DFT results

PET-OMat-S (machine-learned potential) run on GePt5 (Cmmm) finished: bulk modulus = 210 GPa
HSE06 hybrid DFT run on Zr3ReAl3Si2 (P-62m), +1% uniaxial strain along [0001] finished: density of states within about 0.2 eV of the Fermi level = 0.438 states/eV per atom, energy relative to the unstrained cell = 0.935 meV/atom, uniaxial stress, positive in tension = 1.990 GPa
DFT (PBEsol) run on SmCoSi (P4/nmm) finished: lattice constant a = 3.875 Å, lattice constant c = 7.069 Å, density = 7.427 g/cm³, mean distance to the nearest neighbour = 2.510 Å, shortest distance from Si to its first shell of neighbours = 2.273 Å, longest distance from Si to its first shell of neighbours = 2.273 Å; vs experiment: a = 4.01, c = 6.776 Å (PbFCl type)
r²SCAN+D3(BJ) run on Al5As2N3 (Cm) finished: density of states within about 0.2 eV of the Fermi level = 0.031 states/eV per atom
r2SCAN meta-GGA run on InSnSb (F-43m) finished: density = 6.358 g/cm³, mean distance to the nearest neighbour = 3.112 Å, lattice constant a = 7.187 Å, mean distance from the In site to its 8 nearest neighbours = 3.112 Å
rVV10 run on C6H3F3 (C2/c) (remark: doubtful) finished: hole mass (harmonic mean over directions) = 5.012 m_e
r²SCAN+rVV10 run on MoW (Cmm2), +3% biaxial strain in the (001) plane finished: density of states within about 0.2 eV of the Fermi level = 0.498 states/eV per atom
HSE06 hybrid DFT run on NaCl-type BiSc finished: density of states within about 0.4 eV of the Fermi level = 0.133 states/eV per atom
PET-OMAD-S (machine-learned potential) run on Pd5GeP (P4/mmm), on the lattice of Pd5SnP finished: elastic constant C44 = 41.56 GPa, Poisson's ratio (Hill average) = 0.360, longitudinal speed of sound in a polycrystal = 4.470 km/s, transverse speed of sound in a polycrystal = 2.093 km/s, elastic Debye temperature = 282.8 K
PET-MAD-S 1.6 (machine-learned potential) run on Zr2Ti2Ru3N7 (R3m), -1% biaxial strain in the (0001) plane finished: energy relative to the unstrained cell = 3.220 meV/atom, mean in-plane stress, positive in tension = -5.184 GPa
DFT (PBEsol) run on cubic KNbO3, +1% uniaxial strain along [001] finished: volume = 12.7 Å³/atom; vs experiment: unstrained KNbO3 (P4mm): volume 12.98 Å³/atom (diffraction)
DFT (PBEsol) run on As2Nb3P2Ta (Cm), +2.25% biaxial strain in the (001) plane, other dimensions held finished: energy relative to the unstrained cell = 19.95 meV/atom, mean in-plane stress, positive in tension = 8.594 GPa